First-principles data

DFT-HSE06 predicts that C20H18N2O8 (P-1) has a calculated band gap of 3.20 eV.
Experimentally, Ga2O3 (β, C2/m) has a band gap of 4.7 eV. DFT-HSE06 gives gallium oxide (R3m) a calculated band gap of 3.78 eV.
As measured, NaC3H2O3N3·H2O (P-1) has an optical gap of 5.06 eV (powder, UV/Vis absorption edge). DFT-HSE06 gives NaC3H2O3N3·H2O (P-1) a calculated band gap of 6.17 eV.
In the lab, Ge2Se3 (amorphous) shows an optical gap of 1.8 eV. DFT-HSE06 predicts that Ge2Se3 (R-3m) has a calculated band gap of 0.00 eV.
DFT-HSE06 predicts that Sc4CS3 (I4/mmm) has a calculated band gap of 0.00 eV.
DFT-HSE06 gives ThRhBi (F-43m) a calculated band gap of 1.02 eV.
DFT-HSE06 predicts that SrPuN2 (R-3m) has a calculated band gap of 1.16 eV.
DFT-HSE06 gives K3Na2ReO6 (C2/m) a calculated band gap of 3.68 eV.